Computed values

Calculations on Hf2TiO6 (space group P2_1/c, monoclinic) with DFT-r2SCAN yield a cell volume per atom of 11.1 Å³ per atom.
With DFT-HSE06, we obtain for Ge3As4 (space group P-43m, cubic) a cell volume per atom of 23.3 Å³ per atom.
Calculations on KBaScMoO6 (space group F-43m, cubic) with HSEsol yield a cell volume per atom of 12.8 Å³ per atom.
With r²SCAN+rVV10, we obtain for Ba5Bi2Te2 (space group R3, rhombohedral) a cell volume per atom of 42.7 Å³ per atom.
With DFT-r2SCAN, we obtain for Sc3V6C8 (space group P-31m) a cell volume per atom of 10.7 Å³ per atom.
Calculations on W2B (space group I4/mcm) with DFT-r2SCAN yield a cell volume per atom of 12.3 Å³ per atom. Measurements on it find a volume of 12.26 Å³/atom (diffraction).
Calculations on Hf4Ta4Si9As3SeS3 (space group P4mm, tetragonal) with DFT-r2SCAN yield a cell volume per atom of 16.5 Å³ per atom.
With r²SCAN+rVV10, we obtain for GaB4As5 (space group I-4m2, tetragonal) a cell volume per atom of 15.2 Å³ per atom.
Calculations on Th2CAs (space group P63/mmc) with r²SCAN+rVV10 yield a cell volume per atom of 23.2 Å³ per atom.
Calculations on GdMg11FeSi11O36 (space group Pm, monoclinic) with DFT-r2SCAN yield a cell volume per atom of 8.4 Å³ per atom.
With r²SCAN+rVV10, we obtain for NaBa2LaPt2Zn2C12 (space group P-3m1, trigonal) a cell volume per atom of 14.9 Å³ per atom.
With DFT-r2SCAN, we obtain for W2AlB2 (space group Cmmm, orthorhombic) a cell volume per atom of 11.1 Å³ per atom.